Simulation summary

WMoO4 in P-6m2 (+1% uniaxial strain along [1-100], other dimensions held) was studied in PBE+D3(BJ) (remark: without LO-TO splitting), where its top optical phonon equals 714 cm⁻¹.

Ba2CuO2Br in R-3m (on the lattice of Sr2CuO2Br) was studied in DFT-PBEsol (remark: without LO-TO splitting), where its top optical phonon equals 717 cm⁻¹.

SrHfSb₂Se₂ in P4mm was studied in DFT-PBEsol (remark: without LO-TO splitting), where its top optical phonon equals 175 cm⁻¹.

Experiment gives ZnS (F-43m) a highest zone-centre phonon of 277 cm⁻¹ (Raman scattering at room temperature). Within PET-OMAD-S (machine-learned potential), sphalerite (zinc sulfide) (remark: without LO-TO splitting) is found to have a top optical phonon of 278 cm⁻¹.

Within DFT-PBE, cubic vanadium carbide (remark: without LO-TO splitting) is found to have a top optical phonon of 541 cm⁻¹.

Within PET-OMat-S (machine-learned potential), ruthenium iridium silicide (RuIr₃Si₈) in C2/m (remark: without LO-TO splitting) is found to have a top optical phonon of 364 cm⁻¹.

IrTe2 in P-3m1 was studied in DFT (LDA) (remark: without LO-TO splitting), where its top optical phonon equals 180 cm⁻¹.

SiTi in Fm3̄m (-1% biaxial strain in the (001) plane) was studied in DFT-PBE (remark: without LO-TO splitting), where its top optical phonon equals 412 cm⁻¹.